O2Ti-II in Pbcn, biaxially strained by +0.5% in the (010) plane; PBEsol; lattice parameter along the a axis: 4.564 Å; unit-cell edge length b: 5.470 Å; lattice constant c: 4.910 Å; theoretical density: 4.327 g/cm^3; mean nearest-neighbour distance: 1.875 Å; minimum first-shell distance around Ti: 1.875 Å; vs observed: O2Ti (Pbcn): a = 4.531, b = 5.501, c = 4.906 Å (powder, on the paper's own axes); unstrained O2Ti (srilankite, Pbcn): density 4.37 g/cm³
hexagonal Ge2Pd6Si in P-6; r2SCAN; lattice parameter along the a axis: 6.610 Å; lattice constant c: 3.532 Å; theoretical density: 10.09 g/cm^3; mean nearest-neighbour distance: 2.481 Å; minimum first-shell distance around Pd: 2.422 Å; maximum distance from Pd to its first-shell neighbors: 2.995 Å
W3MoO12 in P4, -3% uniaxial strain along [001]; PBE; lattice parameter along the a axis: 5.338 Å; lattice constant c: 7.808 Å; theoretical density: 6.265 g/cm^3; mean nearest-neighbour distance: 1.838 Å; minimum first-shell distance around Mo: 1.741 Å; maximum distance from Mo to its first-shell neighbors: 1.908 Å
monoclinic CrTaTe4 in P2/m, NM calculation; rev-vdW-DF2; lattice parameter along the a axis: 6.250 Å; unit-cell edge length b: 3.601 Å; lattice constant c: 6.816 Å; theoretical density: 8.047 g/cm^3; mean nearest-neighbour distance: 2.692 Å
PtCuAl in F-43m; PBEsol; lattice parameter along the a axis: 5.690 Å; theoretical density: 10.30 g/cm^3; mean nearest-neighbour distance: 2.464 Å
monoclinic Mn2O4Sr in C2/c; PBE; lattice parameter along the a axis: 8.497 Å; unit-cell edge length b: 9.845 Å; lattice constant c: 6.010 Å; theoretical density: 4.883 g/cm^3; mean nearest-neighbour distance: 1.983 Å; β (conventional cell): 135.0 deg
V2W3C2N3 in Pm, -3% biaxial strain in the (001) plane; LDA; lattice parameter along the a axis: 4.723 Å; unit-cell edge length b: 2.659 Å; lattice constant c: 7.543 Å; theoretical density: 13.28 g/cm^3; mean nearest-neighbour distance: 2.065 Å; minimum first-shell distance around W: 2.091 Å
Rb5PF2 in P4/mmm; PBEsol; lattice parameter along the a axis: 5.446 Å; lattice constant c: 10.14 Å; theoretical density: 2.740 g/cm^3; mean nearest-neighbour distance: 2.827 Å
trigonal GaInSSe in P-3m1, biaxially strained by +3.6% in the (0001) plane; PBE+D3(BJ); lattice parameter along the a axis: 3.936 Å; lattice constant c: 15.76 Å; theoretical density: 4.642 g/cm^3; mean nearest-neighbour distance: 2.544 Å; minimum first-shell distance around In: 2.631 Å; maximum distance from In to its first-shell neighbors: 2.637 Å
anatase-type O2Zr, +0.5% uniaxial deformation along [001]; PBEsol; lattice parameter along the a axis: 3.994 Å; lattice constant c: 10.71 Å; theoretical density: 4.788 g/cm^3; mean nearest-neighbour distance: 2.066 Å; minimum first-shell distance around O: 2.066 Å; maximum distance from O to its first-shell neighbors: 2.151 Å; vs observed: unstrained O2Zr (phase not stated): density 6.1 g/cm³ (ceramic, approximate value)
K3NaCr2O8 in P-3m1; PBE; lattice parameter along the a axis: 5.950 Å; lattice constant c: 7.625 Å; theoretical density: 2.644 g/cm^3; mean nearest-neighbour distance: 1.941 Å; minimum first-shell distance around Na: 2.401 Å; maximum distance from Na to its first-shell neighbors: 2.401 Å; vs observed: a = 5.858, c = 7.523 Å (diffraction), density 2.767 g/cm³ (hexagonal)
ceria (CeO2) in Fm-3m, +1.5% uniaxial deformation along [111]; PBE; lattice parameter along the a axis: 5.472 Å; theoretical density: 6.980 g/cm^3; mean nearest-neighbour distance: 2.359 Å; minimum first-shell distance around O: 2.359 Å; maximum distance from O to its first-shell neighbors: 2.400 Å; mean transverse strain ε_trans: -0.536 %; vs observed: unstrained CeO2 (Fm-3m): density 7.2 g/cm³ (theoretical density); unstrained CeO2 (cerianite, Fm-3m): a = 5.411 Å
trigonal MoN2W in P3m1, +0.5% uniaxial deformation along [11-20]; PBE; lattice parameter along the a axis: 2.939 Å; lattice constant c: 6.348 Å; theoretical density: 10.73 g/cm^3; mean nearest-neighbour distance: 1.994 Å; minimum first-shell distance around Mo: 2.003 Å; maximum distance from Mo to its first-shell neighbors: 2.060 Å
monoclinic Al5CoCu in Cm; r2SCAN; lattice parameter along the a axis: 11.94 Å; unit-cell edge length b: 2.696 Å; lattice constant c: 6.337 Å; theoretical density: 4.323 g/cm^3; mean nearest-neighbour distance: 2.508 Å; β (conventional cell): 104.3 deg
NbSnS2Se2 in P3m1, -1.6% biaxial strain in the (0001) plane; rev-vdW-DF2; lattice parameter along the a axis: 3.540 Å; lattice constant c: 12.30 Å; theoretical density: 5.393 g/cm^3; mean nearest-neighbour distance: 2.570 Å; minimum first-shell distance around S: 2.504 Å; maximum distance from S to its first-shell neighbors: 2.562 Å
orthorhombic Dy3Fe2Si3 in Cmcm; PBE; lattice parameter along the a axis: 4.080 Å; unit-cell edge length b: 10.52 Å; lattice constant c: 13.59 Å
orthorhombic AuCuO in Cmme; PBEsol (remark: doubtful); lattice parameter along the a axis: 6.129 Å; unit-cell edge length b: 6.805 Å; ⟨d⟩ from the Au site to its 2 NNs: 2.038 Å
rhombohedral C2Ge2Si3Zr in R3m; PBEsol; lattice parameter along the a axis: 3.068 Å; lattice constant c: 43.73 Å; theoretical density: 4.819 g/cm^3; mean nearest-neighbour distance: 2.143 Å; minimum first-shell distance around Ge: 2.486 Å; maximum distance from Ge to its first-shell neighbors: 2.673 Å
rhombohedral Al2Cu3Ni2 in R3m, biaxially strained by -2% in the (0001) plane; PBEsol; lattice parameter along the a axis: 2.575 Å; lattice constant c: 42.34 Å; theoretical density: 7.417 g/cm^3; mean nearest-neighbour distance: 2.466 Å; minimum first-shell distance around Al: 2.431 Å; maximum distance from Al to its first-shell neighbors: 2.575 Å
hexagonal B2Hf; r2SCAN; lattice parameter along the a axis: 3.134 Å; lattice constant c: 3.476 Å; theoretical density: 11.24 g/cm^3; mean nearest-neighbour distance: 2.043 Å; minimum first-shell distance around Hf: 2.509 Å; maximum distance from Hf to its first-shell neighbors: 2.509 Å; vs observed: a = 3.14, c = 3.48 Å (powder), density 11.19 g/cm³
monoclinic AlB2N2Sb in Cm; rVV10; lattice parameter along the a axis: 5.585 Å; unit-cell edge length b: 7.739 Å; lattice constant c: 5.051 Å; theoretical density: 3.383 g/cm^3; mean nearest-neighbour distance: 1.666 Å; β (conventional cell): 116.9 deg
orthorhombic BRe3 in Cmcm, -1% uniaxial deformation along [100]; PBE; lattice parameter along the a axis: 2.873 Å; unit-cell edge length b: 9.427 Å; lattice constant c: 7.370 Å; theoretical density: 18.95 g/cm^3; mean nearest-neighbour distance: 2.228 Å; minimum first-shell distance around B: 2.214 Å; vs observed: BRe3 (Cmcm): a = 2.89, b = 9.313, c = 7.258 Å (diffraction, on the paper's own axes); unstrained BRe3 (Cmcm): density 19.355 g/cm³ (X-ray)
orthorhombic Ba2O6SnTi in Pmm2, biaxially strained by +1.2% in the (100) plane; PBE; lattice parameter along the a axis: 4.079 Å; unit-cell edge length b: 8.263 Å; lattice constant c: 4.245 Å; theoretical density: 6.234 g/cm^3; mean nearest-neighbour distance: 2.160 Å; minimum first-shell distance around Ba: 2.865 Å
Sc2InN3 in P-3m1, -2% uniaxial strain along [0001]; r2SCAN; lattice parameter along the a axis: 3.245 Å; lattice constant c: 7.664 Å; theoretical density: 5.862 g/cm^3; mean nearest-neighbour distance: 2.252 Å; minimum first-shell distance around Sc: 2.235 Å; maximum distance from Sc to its first-shell neighbors: 2.264 Å
cubic AlNb6Sb in Pm-3; PBEsol; lattice parameter along the a axis: 5.191 Å; theoretical density: 8.381 g/cm^3; mean nearest-neighbour distance: 2.635 Å
orthorhombic Ba2InSe5Y in Cmc2_1, biaxially strained by +1% in the (001) plane; r2SCAN; lattice parameter along the a axis: 4.331 Å; unit-cell edge length b: 19.19 Å; lattice constant c: 13.30 Å; theoretical density: 5.248 g/cm^3; mean nearest-neighbour distance: 2.816 Å; minimum first-shell distance around Ba: 3.277 Å; vs observed: Ba2InSe5Y (Cmc21): a = 4.252, b = 18.74, c = 13.271 Å (153 K, diffraction, on the paper's own axes)
orthorhombic NbO8Ti2V in Pmmm; PBEsol; lattice parameter along the a axis: 2.947 Å; unit-cell edge length b: 6.532 Å; lattice constant c: 6.596 Å; theoretical density: 4.806 g/cm^3; mean nearest-neighbour distance: 1.962 Å; minimum first-shell distance around O: 1.951 Å
trigonal Cd4MgS6Zn in P3m1; r2SCAN; lattice parameter along the a axis: 4.071 Å; lattice constant c: 20.04 Å; theoretical density: 4.224 g/cm^3; mean nearest-neighbour distance: 2.467 Å; minimum first-shell distance around Cd: 2.524 Å; maximum distance from Cd to its first-shell neighbors: 2.549 Å
rhombohedral MoO6V3 in R3, +1.2% uniaxial deformation along [0001]; PBE (remark: doubtful); lattice parameter along the a axis: 4.829 Å; lattice constant c: 15.03 Å; theoretical density: 5.660 g/cm^3; mean nearest-neighbour distance: 1.977 Å; minimum first-shell distance around Mo: 2.060 Å; maximum distance from Mo to its first-shell neighbors: 2.114 Å
trigonal MoRu3 in P3m1, +1% uniaxial deformation along [0001]; r2SCAN; lattice parameter along the a axis: 2.721 Å; lattice constant c: 35.35 Å; theoretical density: 11.70 g/cm^3; mean nearest-neighbour distance: 2.679 Å; minimum first-shell distance around Mo: 2.715 Å; maximum distance from Mo to its first-shell neighbors: 2.972 Å
α-GaAsO4 in P3121, +1% biaxial strain in the (0001) plane; PBE; lattice parameter along the a axis: 5.166 Å; lattice constant c: 11.60 Å; theoretical density: 3.879 g/cm^3; mean nearest-neighbour distance: 1.740 Å; minimum first-shell distance around O: 1.716 Å; maximum distance from O to its first-shell neighbors: 1.861 Å; vs observed: unstrained GaAsO4 (P3121): a = 4.997, c = 11.386 Å (experimental value quoted from Cambon et al.); unstrained GaAsO4 (hexagonal, P3121): density 4.2 g/cm³
Rh3Pb2S2 in R-3m; PBEsol; lattice parameter along the a axis: 5.714 Å; lattice constant c: 13.79 Å; theoretical density: 10.06 g/cm^3; mean nearest-neighbour distance: 2.464 Å; vs observed: a = 5.696 Å (293 K, X-ray diffraction), density 10.08 g/cm³ (rhombohedral, calculated from X-ray cell)